α-quartz SiO2 (space group P3121), (10-11) surface / r2SCAN meta-GGA / surface energy 1.26 J/m2; vs experiment: surface energy = 0.5 J/m² (quartz, (10-11) face, 77 K)
hexagonal Fe3Ni2Si3 (space group No. 193) / DFT (PBEsol) / V/N 11.0 Å³/atom
hexagonal TiNb4Se8 (space group No. 194) / r²SCAN+rVV10 / formation energy per atom -1.16 eV atom⁻¹
monoclinic LiGd4H3Br8 (space group No. 6), U: 5, valence: 3 / r²SCAN+U, with Gd³⁺ and U = 5 eV / energy position of the topmost occupied 4f state from r²SCAN+U -9.6 eV / lowest-lying empty 4f level position calculated with r2SCAN + Hubbard U 1.9 eV
Mn2Fe5GaN8 (space group Cm) / r2SCAN meta-GGA / net magnetization 0.19 μB/atom
Sr3ZrSe5 (space group C2/m) / r2SCAN meta-GGA / formation energy per atom -2.06 eV atom⁻¹
trigonal MnTe2 (space group No. 164) / r2SCAN meta-GGA / mass density 6.29 g/cc / cohesive energy of the solid 2.99 eV atom⁻¹ / DOS at the Fermi level 0.407 per eV per atom; vs experiment: MnTe2 (Pa-3): density = 6.15 g/cm³ (from lattice constant)
triclinic Co2Sn13 (space group No. 2) / r2SCAN meta-GGA / net magnetization 0.00 μB/atom
Mg3Mn2N4 (space group Cmcm) / r2SCAN meta-GGA / formation energy per atom -0.73 eV atom⁻¹
triclinic Ag2VCO2F6 (space group No. 2) / r²SCANh / V/N 15.7 Å³/atom
orthorhombic Mn2InTiTe5 (space group No. 63) / r²SCAN+rVV10 / formation energy per atom -0.52 eV atom⁻¹
tetragonal Sr5Ru3 (space group No. 140) / r2SCAN meta-GGA / net magnetization 0.45 μB/atom
Fe2Al2Si3 (space group P63/mmc) / r2SCAN meta-GGA (remark: the magnetic order is undecided) / net magnetization 0.03 μB/atom
tetragonal Mn2Ni2GeTe (space group No. 122) / r2SCAN meta-GGA / mass density 7.39 g/cc / formation energy with respect to competing phases 109 meV per atom / cohesive energy of the solid 3.95 eV atom⁻¹ / DOS at the Fermi level 0.24 per eV per atom
monoclinic LaNi2Au3Sb4 (space group No. 8) / r²SCAN+rVV10 / mass density 10.53 g/cc / formation energy with respect to competing phases 67 meV per atom / cohesive energy of the solid 4.08 eV atom⁻¹ / DOS at the Fermi level 0.41 per eV per atom
monoclinic CuPI5 (space group No. 4) / r²SCAN+rVV10 / formation energy per atom -0.08 eV atom⁻¹
InGaSb4 (space group R3m) / r²SCAN+rVV10 / V/N 31.2 Å³/atom
monoclinic C9S (space group No. 12), (30-1) face / r²SCAN+rVV10 / surface energy 0.19 J/m2
Sc7Zr2S11 (space group C2/m) / r²SCAN+rVV10 / net magnetization 0.00 μB/atom
monoclinic Na2BeO2 (space group No. 14) / r2SCAN meta-GGA / net magnetization 0.00 μB/atom
orthorhombic Ti4GaB7 (space group No. 63) / r2SCAN meta-GGA / formation energy per atom -0.97 eV atom⁻¹
orthorhombic Na4Li5Cu5SiTe9 (space group No. 20) / HSEsol / V/N 22.9 Å³/atom
hexagonal CoO (space group No. 194) / r²SCAN+U / V/N 9.7 Å³/atom; vs experiment: CoO (Fm-3m): volume = 9.71 Å³/atom (diffraction)
hexagonal LaCo4B (space group No. 191) / r2SCAN meta-GGA / V/N 12.9 Å³/atom